First-principles data

| compound | space group | method | volume [Å³/atom] | observed |
|---|---|---|---|---|
| AgTaSb2Te6 | P-3m1 | r²SCAN+rVV10 | 30 | - |
| Li2V(PO4)F2 | Pna21 | r²SCAN+U | 10 | - |
| MnPt2AsF3 | Imma | r²SCAN+rVV10 | 17 | - |
| Fe3Co2Al8 | I-43m | DFT-r2SCAN | 13 | - |
| CdZn4Te5 | I-4 | DFT-r2SCAN | 30 | - |
| Sc2CHF | R-3m | r²SCAN+rVV10 | 12 | - |
| Fe4Al5 | I4/mmm | DFT-r2SCAN | 13 | - |
| AlHfF7 | P2_1/c | r²SCAN+rVV10 | 11 | - |
| GaBS3 | R-3c | DFT-r2SCAN | 17 | - |
| SrFe4Si2P2 | P4/mmm | DFT-r2SCAN | 15 | - |
| GeV2S5 | P-4m2 | r²SCAN+rVV10 | 19 | - |
| Be3N2 | P-3m1 | DFT-r2SCAN | 6 | Be3N2 (Ia-3): volume 6.75 Å³/atom (diffraction) |
| Mg3InN3 | P6_3/mmc | DFT-r2SCAN | 12 | - |
| ZnAl2Se4 | Cmcm | DFT-r2SCAN | 20 | ZnAl2Se4 (I-4): volume 23.58 Å³/atom (diffraction) |
| Ti3NbAs5 | C2/m | r²SCAN+rVV10 | 19 | - |
| NiCoVO5 | C2/c | r²SCAN+U | 12 | - |
| Rh2VIn | Fm-3m | DFT-r2SCAN | 15 | - |
| AgRuTaO5 | Pca21 | DFT-r2SCAN | 12 | - |
| Ga2Sn2O5 | P2_1 | r²SCAN+rVV10 | 14 | - |
| Fe3GaIr2O9 | P6_3/mcm | DFT-r2SCAN | 11 | - |
| BaMoO3 | P4/mmm | r²SCAN+U | 14 | - |
| ZnInGeN3 | P6_1 | DFT-r2SCAN | 13 | - |
| YMo4N5 | Pca2_1 | DFT-r2SCAN | 12 | - |
| PmScSiO5 | C2/c | r²SCAN+rVV10 | 13 | - |
| Mn3MoN4 | I-43m | DFT-r2SCAN | 9 | - |
| VB2O4 | P21 | r²SCAN+U | 8 | - |
| Ni11IrTa6Te12 | Cm | r²SCAN+rVV10 | 20 | - |
| RuIr3 | Pm-3m | DFT-r2SCAN | 14 | - |
| Rb4Ho4TcGe | P21/m | DFT-r2SCAN | 49 | - |
| Ti5Mn7Sn4 | P-43m | DFT-r2SCAN | 17 | - |
| ZrRe2B3 | Cmcm | DFT-r2SCAN | 11 | - |
| CdAl3Sb5 | I41/a | r²SCAN+rVV10 | 31 | - |